{"formula": "cubic intermetallic MnFePd₆", "sg": "Fm-3m", "case": "+3% (001) biaxial strain", "xc": "PBEsol", "density [g/cm³]": 10.74, "mean distance to the nearest neighbour [Å]": 2.708, "shortest distance from Pd to its first shell of neighbours [Å]": 2.708, "longest distance from Pd to its first shell of neighbours [Å]": 2.800, "strain normal to the (001) plane [%]": -3.920}
{"formula": "Lu2ScAlO6", "sg": "P-6m2", "xc": "r2SCAN", "remark": "doubtful: it includes the strain energy of another functional's geometry", "formation energy [eV/atom]": -3.80}
{"formula": "monoclinic scandium indium aluminum nitride (ScInAl₂N₄)", "sg": "P2/m", "case": "+2% (001) biaxial strain", "xc": "PBE", "energy relative to the unstrained cell [meV/atom]": 12.14, "mean in-plane stress, positive in tension [GPa]": 9.262}
{"formula": "cubic lead ruthenium oxide (PbRuO₃)", "sg": "Pm-3m", "xc": "PBE", "density [g/cm³]": 9.353, "mean distance to the nearest neighbour [Å]": 2.157, "lattice constant a [Å]": 3.984, "mean distance from the Pb site to its 12 nearest neighbours [Å]": 2.817}
{"formula": "orthorhombic scandium aluminum nitride (Sc₄Al₃N₇)", "sg": "Immm", "case": "+1.2% (001) biaxial strain", "xc": "PBEsol", "longest distance from Al to its first shell of neighbours [Å]": 2.211, "strain normal to the (001) plane [%]": -0.483}
{"formula": "rhombohedral lanthanum lutetium indium oxide (LaLuIn₂O₆)", "sg": "R32", "case": "in the unit cell of LaBiIn₂O₆", "xc": "MACE-MPA-0 (machine-learned potential)", "lowest optical phonon at the zone centre (negative if imaginary) [cm⁻¹]": -169.7}
{"formula": "cubic MoTe₂ (molybdenum(IV) telluride)", "sg": "Pa-3", "case": "at 1.5 gigapascals", "xc": "r2SCAN", "net magnetic moment [μB/atom]": 0.68}
{"formula": "rhombohedral YFeO₃ (YFO)", "sg": "R-3c", "measured": "YFeO3 (perovskite, Pnma): density 5.667 g/cm³ (from unit-cell volume)", "xc": "LDA", "density [g/cm³]": 6.531, "mean distance to the nearest neighbour [Å]": 1.948, "lattice constant a [Å]": 5.296, "lattice constant c [Å]": 12.10, "mean distance from the Fe site to its 6 nearest neighbours [Å]": 1.888}
{"formula": "orthorhombic barium tin hafnium oxide (BaSnHf₂O₆)", "sg": "Pmm2", "case": "(001) plane strained biaxially by +1.6%, remaining dimensions unchanged", "xc": "r2SCAN", "calculated band gap [eV]": 3.49}
{"formula": "monoclinic titanium iron sulfide (Ti₄FeS₈)", "sg": "C2/m", "case": "at 2.5 gigapascals", "xc": "PBEsol", "density of states within about 0.4 eV of the Fermi level [states/eV per atom]": 0.453}
{"formula": "GaBP2", "sg": "P-4m2", "case": "at 1.5 GPa", "xc": "r2SCAN", "lowest optical phonon at the zone centre (negative if imaginary) [cm⁻¹]": 178.7}
{"formula": "monoclinic GeHfSiTe₆", "sg": "P2", "xc": "PBE", "formation energy [eV/atom]": 0.03}
{"formula": "rhombohedral AgCrS₂ (silver chromium disulfide)", "sg": "R3m", "case": "uniaxial [1-100] strain of +0.75%", "measured": "unstrained AgCrS2 (R3m): ordered moment 2.66 μB (for Cr, 1.5 K, neutron powder diffraction)", "xc": "PBE", "largest spin moment on one atom [μB]": 3.223}
{"formula": "cubic Li₂O (lithia)", "sg": "Fm-3m", "case": "-2% (111) biaxial strain", "xc": "PET-MAD-S 1.6 (machine-learned potential)", "energy relative to the unstrained cell [meV/atom]": 4.416, "mean in-plane stress, positive in tension [GPa]": -4.540}
{"formula": "rhombohedral GaS₃Sb", "sg": "R3c", "case": "at 0.5 gigapascals", "xc": "PBE", "calculated smallest direct gap [eV]": 0.858}
{"formula": "cubic intermetallic LiScAuSn", "sg": "F-43m", "xc": "LDA", "density of states within about 0.2 eV of the Fermi level [states/eV per atom]": 0.538, "mean Fermi velocity [10⁵ m/s]": 4.042}
{"formula": "Ga3NPAs", "sg": "P3m1", "xc": "PET-MAD-S 1.6 (machine-learned potential)", "volume [Å³/atom]": 17.9}
{"formula": "cubic intermetallic Ag₂AuSn", "sg": "F-43m", "xc": "MACE-MPA-0 (machine-learned potential)", "lowest optical phonon at the zone centre (negative if imaginary) [cm⁻¹]": 72.42}
{"formula": "trigonal ordered Hg₀.₅Mg₀.₅Se", "sg": "P3m1", "xc": "PBE+D3", "formation energy [eV/atom]": -0.80}
{"formula": "AsI3", "sg": "R-3", "xc": "r2SCAN+D3(BJ)", "hole mass (harmonic mean over directions) [m_e]": 1.334}
{"formula": "trigonal tantalum zirconium nitride (TaZrN₂)", "sg": "P3m1", "case": "at 6 gigapascals", "xc": "PBE", "volume [Å³/atom]": 13.8}
{"formula": "monoclinic Hf₂Pt₂S₇Se", "sg": "Cm", "case": "in the unit cell of Hf₂Sn₂S₇Se", "xc": "r2SCAN", "mean distance to the nearest neighbour [Å]": 2.459, "mean distance from the Pt site to its 6 nearest neighbours [Å]": 2.455}
{"formula": "monoclinic Mo₂S₃Se₅W₂", "sg": "Pm", "case": "+1.2% (001) biaxial strain", "xc": "HSE06@PBE", "calculated smallest direct gap [eV]": 1.644}
{"formula": "trigonal Ge₂Pd₃Pt₂Sn₃", "sg": "P3m1", "case": "at 6 gigapascals", "xc": "r2SCAN", "change in volume [%]": -5.245}
{"formula": "ZnAl6SiN8", "sg": "Pm", "case": "+1.5% biaxial strain in the (010) plane, other dimensions held", "xc": "PBE", "remark": "without LO-TO splitting", "highest zone-center phonon frequency [cm-1]": 823}
{"formula": "cubic intermetallic In₂Cu", "sg": "Fm-3m", "case": "at 20 GPa, starting from the I4/mmm structure", "xc": "MACE-MPA-0 (machine-learned potential)", "volume [Å³/atom]": 18.0}
{"formula": "rhombohedral ordered AlAs₀.₅Sb₀.₅", "sg": "R3m", "case": "+1.5% (0001) biaxial strain", "xc": "r2SCAN", "volume [Å³/atom]": 26.7}
{"formula": "tetragonal ordered Na₀.₅Li₀.₅Au", "sg": "P4/mmm", "case": "at 2 gigapascals", "xc": "PBEsol", "calculated band gap [eV]": 0.00}
{"formula": "MgZnSnGeO6", "sg": "R3", "case": "at 4 GPa", "xc": "HSE06@PBE", "calculated smallest direct gap [eV]": 4.532}
{"formula": "trigonal SiC (carborundum)", "sg": "P3m1", "case": "uniaxial [0001] strain of +3%", "measured": "unstrained SiC (α, hexagonal, P63mc): hole mass 1 m_e", "xc": "RPBE", "hole mass (harmonic mean over directions) [m_e]": 0.606}
{"formula": "I₄NbS₂Se₂Ta", "case": "ultrathin sheet, +1.5% in-plane uniaxial strain perpendicular to the shortest lattice vector", "xc": "HSE06@PBE", "calculated band gap [eV]": 2.17}
{"formula": "cubic double perovskite Ba₂BiO₆Y", "xc": "PBE", "remark": "without LO-TO splitting", "highest zone-center phonon frequency [cm-1]": 680}